Computed values

ilmenite-type MgGeO₃ was studied in PBE0, where its computed minimum direct energy gap equals 6.88 eV, its volumetric mass density equals 4.98 g cm⁻³ and its energy above the convex hull of competing phases equals 15 meV/atom. Experiment gives it a density of 4.97 g/cm³ (ilmenite). Experiment gives MgGeO3 (Pbca) an optical gap of 5.68 eV (polycrystal, 295 K, diffuse reflectance). Within GW (G0W0@r²SCAN), Na8Cd3S7 in Imm2 (start: r²SCAN) is found to have a computed electronic band gap of 3.65 eV. Within DFT (r2SCAN), CaAu₅In in I4̄m2, #119 is found to have a mean atomic volume of 20.1 A^3/atom. Within hybrid DFT (HSE06), α-SrTa₂O₆ is found to have a magnetic moment per atom of 0.00 μB per atom. A15 Mo₃Pt was studied in DFT (r2SCAN), where its volumetric mass density equals 12.95 g cm⁻³, its energy above the convex hull of competing phases equals 70 meV/atom, its E_coh equals 5.75 eV/atom and its density of states at the Fermi level equals 0.94 per eV per atom. Within DFT-PBE, CsFe₂Ni₄Se₂ in P4/mmm, #123 is found to have a formation enthalpy of -0.29 eV/atom. Ca₂BeN₂ in C2/m, #12 was studied in DD-RSH-CAM, where its computed electronic band gap equals 2.72 eV. Within hybrid DFT (HSE06), K₂CuVSe₄ in Fddd, #70 is found to have a computed electronic band gap of 1.92 eV.